GW (G0W0@PBEsol) run on trigonal SnZnSSe [P3m1], +2% biaxial strain in the (0001) plane finished: theoretical direct gap Eg,dir = 1.249 eV
r²SCAN0 run on triclinic ordered Zn0.4Cd0.2Hg0.4Se0.4Te0.6 [P1], P1 order with 54% unlike pairs finished: theoretical E_gap = 1.77 eV
PBEsol run on CuHgInTe3 [Cm] (remark: without LO-TO splitting) finished: highest Γ-point phonon frequency = 183 cm^-1
r2SCAN run on cubic Tm3PbB [Pm-3m] finished: DOS near EF (about ±0.2 eV) = 2.113 states/eV per atom, near-EF spin polarization = -84.30 %, largest on-site spin moment = 1.705 Bohr magnetons
r2SCAN run on monoclinic BaAg2GeSSe3 [Cm], -0.75% uniaxial strain along [100] finished: average volume per atom = 26.0 Å³/atom
PET-OMAD-S (machine-learned potential) run on cubic ordered Ge0.5Si2.5N4 [F-43m] finished: average volume per atom = 8.5 Å³/atom
rVV10 run on triclinic C4H8N3O4P [P1] finished: average volume per atom = 9.5 Å³/atom [expt.: volume = 9.61 Å³/atom (293 K, diffraction)]
B3PW91 run on Mg5TeSe4 [Immm], -1% biaxial strain in the (100) plane finished: theoretical E_gap = 2.19 eV
r2SCAN run on HfNbF6 [Fm-3m] (remark: doubtful: a missing or small moment may come from starting with too little spin, or none) finished: ΔEf = -3.22 eV atom⁻¹
SevenNet-l3i5 (machine-learned potential) run on trigonal SrScAg2Ga2 [P-3m1] finished: GH = 21.33 GPa, Young's modulus (Voigt–Reuss–Hill average) = 56.40 GPa, second-order elastic constant C11 = 106.6 GPa, second-order elastic constant C12 = 55.75 GPa, second-order elastic constant C13 = 30.49 GPa, second-order elastic constant C33 = 60.53 GPa
MACE-MPA-0 (machine-learned potential) run on monoclinic BaCuSbTe3 [P21/m] finished: ΔEf = -0.66 eV atom⁻¹
HSE06 run on trigonal CsGeO6Cl [P312], +1.6% uniaxial strain along [11-20] finished: average volume per atom = 14.7 Å³/atom
LDA run on tetragonal CdSb2 [I4122] finished: incompressibility = 40 GPa
PET-OMat-S (machine-learned potential) run on tetragonal Fe4CoPt3 [P4/mmm] (remark: without LO-TO splitting) finished: highest Γ-point phonon frequency = 252 cm^-1
mBEEF run on orthorhombic Ti2Zn3Al3 [Pmmm] (remark: doubtful: it includes the strain energy of another functional's geometry) finished: ΔEf = -0.39 eV atom⁻¹
PBEsol run on monoclinic CaMgAg3AuIn2 [Cm] finished: DOS near EF (about ±0.4 eV) = 0.323 states/eV per atom
r2SCAN run on orthorhombic Ti2BN [Cmcm] finished: DOS near EF (about ±0.2 eV) = 0.355 states/eV per atom
N12-SX run on cubic Li3Sn [Fm-3m] finished: theoretical E_gap = 0.00 eV
PBEsol run on PbHgZnTe3 [I4mm], at 4 GPa finished: DOS near EF (about ±0.2 eV) = 0.434 states/eV per atom
r2SCAN run on orthorhombic Pb3VN3 [Cmcm] finished: average volume per atom = 19.1 Å³/atom
PBEsol run on tetragonal Ca2In [I4/mmm] finished: ΔEf = -0.35 eV atom⁻¹
PET-MAD-S 1.6 (machine-learned potential) run on tetragonal CaGa2Te4 [P-42m] finished: average volume per atom = 36.7 Å³/atom
PBEsol run on monoclinic Cu2GeSe3 [Cm] finished: average nearest-neighbor distance at the 4-coordinate Se site = 2.410 angstrom
HSE06 run on monoclinic Ag3VF7 [Cm], on the lattice of Ag3MnF7 finished: magnetic moment per atom = 0.09 Bohr magnetons per atom